* BiFeO3 (R3m): DFT-r2SCAN magnetic moment 0.00 μ_B/atom; vs experiment: BiFeO3 (perovskite): saturation moment per atom = 0.01 μB (in a saturating field, 5 K, weak ferromagnetism of canted antiferromagnet, epitaxial film, SQUID magnetometry)
* NiAs-type MnSb (P63/mmc): DFT-PBE (remark: not the ground state) magnetic moment 0.00 μ_B/atom; vs experiment: saturation moment per atom = 1.75 μB (0 K)
* Gd2Mn3Sb4S12 (Cm): PBE+U magnetic moment 0.43 μ_B/atom
* Fe4Pd (I4/mmm), lattice fixed to that of Fe4Ni: revPBE magnetic moment 2.07 μ_B/atom
* CoRhAs (P-62m), at p = 6 GPa: DFT-r2SCAN magnetic moment 0.43 μ_B/atom
* awaruite (Ni3Fe), (110) in-plane biaxial strain of +0.8%: DFT-PBEsol magnetic moment 1.17 μ_B/atom; vs experiment: unstrained Ni3Fe (Cu3Au type, Pm-3m): saturation moment per atom = 1.2 μB (0 K, ordered state)
* MnFeO3 (R3c), at p = 3 GPa: PBE+U magnetic moment 1.75 μ_B/atom
* Mn3SnC (Pm-3m): DFT-r2SCAN magnetic moment 2.14 μ_B/atom; vs experiment: saturation moment per atom = 0.234 μB (cubic antiperovskite, powder, 5 K, SQUID magnetization)